Computed values

| Formula | Space group | System | Method | Remark | Result | expt. |
|---|---|---|---|---|---|---|
| Ga2Al4N3P3 | Cm | neutral Al vacancy (site 4 of 4), 48-atom cell | HSE06 | doubtful | net μ$_{spin}$ per cell 0.000 μB; maximum local spin moment 0.000 μB | - |
| Ba$_{3}$Cu$_{4}$P$_{4}$ | P$\bar{3}$m1 | neutral P self-interstitial, supercell size: 33 atoms, reference: pure elements | SOGGA | doubtful: it includes the strain energy of another functional's geometry | E$_{f}$ -0.30 eV | - |
| Ag$_{2}$PdSnF$_{8}$ | P$\bar{1}$ | - | PBEsol | - | Debye temperature Θ$_{D}$ from the average sound velocity 165.4 K | - |
| MgY$_{3}$Ir$_{3}$Zn$_{2}$(010) | Amm2 | 6.1 Å thin film | SG4 | doubtful: it includes the strain energy of another functional's geometry | surface energy γ 1.64 J/m² | - |
| RbAg$_{3}$Se$_{2}$ | P$\bar{3}$m1 | Cl-for-Se substitution, substitution level 1/12 | r2SCAN | - | substitutional energy 0.69 eV | - |
| L12 FePd$_{3}$ | - | - | PBEsol | - | a-axis length 3.825 Å; density 11.13 g/cm3; average nearest-neighbor distance 2.705 Å; Pd–neighbour distance averaged over the 12 closest atoms 2.705 Å | a = 3.854 Å (ordered AuCu3 type, 296 K, X-ray powder diffraction) |
| BaOsTeO6 | P312 | neutral Li interstitial, 27-atom cell | r2SCAN | - | maximum displacement of a host atom from its unrelaxed position 0.200 Å | - |
| Sc6Sn2O | Fm-3m | (111) surface, 5.1 Å film | r2SCAN | - | average DOS within approximately ±0.2 eV of the Fermi level 1.112 states/eV per atom | - |
| GaSbO4 | Pnc2 | - | PBEsol | - | volume per atom 10.7 Å3/atom | - |
| Tl$_{2}$CrF$_{6}$ | P$\bar{3}$m1 | - | CHGNet 0.3.0 (machine-learned potential) | - | volume per atom 16.5 Å3/atom | - |
| tetragonal Pt$_{3}$Al | P4/mbm | Zr-for-Al substitution, substitution level 1/8 | r2SCAN+SOC | doubtful: it includes the strain energy of another functional's geometry | substitutional energy -1.23 eV | - |
| Cu2Rh2Al7 | C2/m | - | PET-OMat-S (machine-learned potential) | - | polycrystalline shear modulus in the Voigt-Reuss-Hill approximation 55.57 GPa; Young's modulus (Voigt–Reuss–Hill average) 144.2 GPa; frequency of the highest optical mode at Γ in the computed cell 394.1 cm⁻¹; VRH Poisson's ratio 0.297; isotropic aggregate V$_{P}$ 5.954 km/s; speed of sound (shear waves, polycrystal) 3.198 km/s | - |
| Ga$_{2}$SbBi | P$\bar{4}$m2 | neutral Ga on the Sb site, supercell size: 32 atoms, reference: pure elements | r2SCAN | doubtful | E$_{f}$ 0.69 eV | - |
| Ir4CuAl2Ga | Fmm2 | - | r2SCAN-L | doubtful: it includes the strain energy of another functional's geometry | excess enthalpy over a mechanical mixture of I4/mmm Ir$_{4}$CuGa$_{3}$ and I4/mmm Ir$_{4}$CuAl$_{3}$ 6.368 meV/atom | - |
| Sr$_{4}$Pd$_{8}$Bi$_{3}$Sb | Fmm2 | - | r2SCAN | - | average DOS within approximately ±0.4 eV of the Fermi level 0.440 states/eV per atom; excess enthalpy over a mechanical mixture of Pmmn SrPd$_{2}$Bi and Pmmn SrPd$_{2}$Sb 0.282 meV/atom | - |
| NiSn3 | P63/m | - | r2SCAN | - | a-axis length 7.105 Å; length of lattice vector c 3.987 Å; density 7.905 g/cm3; average nearest-neighbor distance 2.723 Å; separation of the closest pair of atoms 2.723 Å | - |